Simulation summary

[HSE06] ilmenite-type TlSbO3 [R-3]: computed E_gap = 3.26 eV
[DD-r2SCANH with spin-orbit coupling] NaGe2N3 [Cmc21]: computed E_gap = 4.74 eV
[r2SCAN+U] NiF3 [P21/c]: computed E_gap = 0.37 eV
[r2SCAN+rVV10] kyawthuite (BiSbO4) [C2/c]: computed E_gap = 3.47 eV
[HSE06] NaCuTe [P63/mmc]: computed E_gap = 1.69 eV
[r2SCAN+U+rVV10] MnBr2 [Cmcm]: computed E_gap = 3.28 eV; vs measured: MnBr2 (P-3m1): band gap = 5.1 eV (film, 2 layers, 1.7 K, scanning tunnelling spectroscopy)
[PBEsol] KSiBO4 [P31c]: computed E_gap = 5.42 eV
[r2SCAN] WMn2FeB4 [Pm]: computed E_gap = 0.00 eV
[HSE06] CsZn4AsP2 [P4/mmm]: computed E_gap = 0.94 eV
[r2SCAN] ScMnPd2 [Fm-3m]: computed E_gap = 0.00 eV
[HSE06] Si2NH7 [P21]: computed E_gap = 5.78 eV
[r2SCAN] KNi4Al2As2 [P4/mmm]: computed E_gap = 0.00 eV
[HSE06] SiPN3 [Cc]: computed E_gap = 5.82 eV
[r2SCAN+rVV10] K2SeBr6 [Fm-3m]: computed E_gap = 1.77 eV
[r2SCANh] LiBeBO3 [P1]: computed E_gap = 8.26 eV
[r2SCAN+U] montroseite VO(OH): computed E_gap = 0.81 eV
[r2SCAN] Sr6NiZn2 [I4/m]: computed E_gap = 0.00 eV
[DD-r2SCANH with spin-orbit coupling] Ca2AsCl [R-3m]: computed E_gap = 2.52 eV
[G0W0 with spin-orbit coupling] Tl3Mg2F7 [I4/mmm]: computed E_gap = 6.03 eV
[r2SCAN] CaGa2Ge2 [P-3m1]: computed E_gap = 0.00 eV
[HSE06] HfTiN2Cl2 [P21/m]: computed E_gap = 2.46 eV
[PBE] Cs6PdPt2 [Immm]: computed E_gap = 0.93 eV
[HSE06] Li3La3Sb4 [I-43d]: computed E_gap = 0.61 eV
[HSE06] LaZnNTe [P4/nmm]: computed E_gap = 0.00 eV
[HSE06] NbBr2Cl2 [P-1]: computed E_gap = 1.33 eV
[HSE06] HgPtF6 [R-3]: computed E_gap = 3.96 eV
[HSE06] sulvanite Cu3VS4 [P-43m]: computed E_gap = 2.03 eV; vs measured: optical gap = 1.3 eV (at an unstated temperature, by infrared absorption)
[PBE] LaCdAsO [P4/nmm]: computed E_gap = 1.09 eV
[r2SCAN] ThB2C [R-3m]: computed E_gap = 0.00 eV
[HSE06] BaAl2Po4 [P4/nbm]: computed E_gap = 1.52 eV
[HSE06] KLuBeF6 [P21/m]: computed E_gap = 9.63 eV
[HSE06] chalcopyrite-type ZnSnP2: computed E_gap = 1.68 eV; vs measured: band gap = 1.45 eV (chalcopyrite, 300 K, direct, undoped)